Formula; Symmetry; Case; observed; Theory; Result
Bi1 Mg1 O3; R3, No. 146; Pb dopant on a Bi site (Pb_Bi) (site 1 of 2), 25% Pb; -; r²SCAN; "a-axis length 5.517 angstrom; c-axis lattice parameter 14.28 angstrom; average of the 6 shortest interatomic distances from the doping site 2.215 angstrom; relative variation of the volume per atom -0.480 %"
Ti4Co7Ge6; Im-3m; Al substituting for Co (6-fold site), 1 in 14; -; r²SCAN; "a-axis length 7.654 angstrom; average of the 6 shortest interatomic distances from the doping site 2.496 angstrom; relative variation of the volume per atom 2.514 %"
Ru3 Sn7; Im-3m, No. 229; Pd dopant on a Ru site (Pd_Ru), 1 in 12; -; r²SCAN; "a-axis length 9.410 angstrom; average of the 9 shortest interatomic distances from the doping site 2.844 angstrom; relative variation of the volume per atom 0.164 %"
Pd3 Ti2; Cmcm, No. 63; -; a = 14.33, b = 4.64, c = 4.61 Å (diffraction, on the paper's own axes); GGA-PBEsol; "a-axis length 14.09 angstrom; lattice constant b 4.687 angstrom; c-axis lattice parameter 4.561 angstrom; ρ 9.148 g/cc; nearest-neighbor distance averaged over all atoms 2.611 angstrom; minimum interatomic distance 2.590 angstrom"
I6 Nb1 Zr1; C2/m, No. 12; -; -; r2SCAN+D3(BJ); "a-axis length 7.274 angstrom; lattice constant b 12.60 angstrom; c-axis lattice parameter 6.356 angstrom; ρ 5.389 g/cc; nearest-neighbor distance averaged over all atoms 2.856 angstrom; average bond length from Zr to its 8 closest atoms 2.963 angstrom"
Al2O3; Pbcn; Sb substituting for Al, 1 in 16; -; HSE; "a-axis length 7.074 angstrom; lattice constant b 4.855 angstrom; c-axis lattice parameter 5.026 angstrom; average of the 6 shortest interatomic distances from the doping site 2.200 angstrom; relative variation of the volume per atom 4.308 %"
ScZn3GaO6; R3m; -; -; r²SCAN; "a-axis length 3.256 angstrom; c-axis lattice parameter 41.27 angstrom"
As1 Hf2 Si1 Te2; -; atomically thin sheet; -; r²SCAN; "a-axis length 3.714 angstrom; vertical distance between the top and bottom atoms 6.883 angstrom"
Ge1 Se1 Sn1 Te1; Cm, No. 8; P dopant on a Se site (P_Se), 1 in 9; -; GGA-PBEsol; "a-axis length 7.242 angstrom; lattice constant b 4.151 angstrom; c-axis lattice parameter 7.388 angstrom; average of the 6 shortest interatomic distances from the doping site 2.756 angstrom; relative variation of the volume per atom -1.701 %"
Ca1 O3 Ru1; Pnma, No. 62; -; a = 5.528, b = 7.663, c = 5.359 Å (powder, X-ray diffraction, on the paper's own axes); GGA-PBEsol; "a-axis length 5.534 angstrom; lattice constant b 7.605 angstrom; c-axis lattice parameter 5.269 angstrom; ρ 5.666 g/cc; nearest-neighbor distance averaged over all atoms 2.037 angstrom; average bond length from Ca to its 8 closest atoms 2.446 angstrom"
Nb1 Ru3 Ti2; P4/mmm, No. 123; -; -; r²SCAN; "a-axis length 3.072 angstrom; c-axis lattice parameter 18.88 angstrom"
Al2 O5 Ti1; Cmc21, No. 36; Si dopant on an Al site (Si_Al) (site 1 of 2), 1 in 12; -; r²SCAN; "a-axis length 3.614 angstrom; lattice constant b 9.457 angstrom; c-axis lattice parameter 9.531 angstrom; average of the 6 shortest interatomic distances from the doping site 1.897 angstrom; relative variation of the volume per atom -0.090 %"
Al2 C5 Si2 Zr2; R-3m, No. 166; B dopant on a C site (B_C) (4-fold site), 1 in 15; -; r²SCAN; "a-axis length 3.293 angstrom; c-axis lattice parameter 40.80 angstrom; average of the 4 shortest interatomic distances from the doping site 1.933 angstrom; relative variation of the volume per atom 1.227 %"
MnFeCo2Ni4; P4mm; -; -; r²SCAN; "a-axis length 3.493 angstrom; c-axis lattice parameter 7.271 angstrom"
B4 Fe1 Mn3; Pm, No. 6; Cu dopant on a Fe site (Cu_Fe), 1 in 4; -; GGA-PBEsol; "a-axis length 4.045 angstrom; lattice constant b 2.959 angstrom; c-axis lattice parameter 5.364 angstrom; average of the 7 shortest interatomic distances from the doping site 2.181 angstrom; relative variation of the volume per atom 0.211 %"
moissanite-6H (SiC); -; Ge dopant on a C site (Ge_C) (site 1 of 3), 16.7% Ge; -; r²SCAN; "a-axis length 3.104 angstrom; c-axis lattice parameter 16.52 angstrom; average of the 4 shortest interatomic distances from the doping site 2.395 angstrom; relative variation of the volume per atom 11.19 %"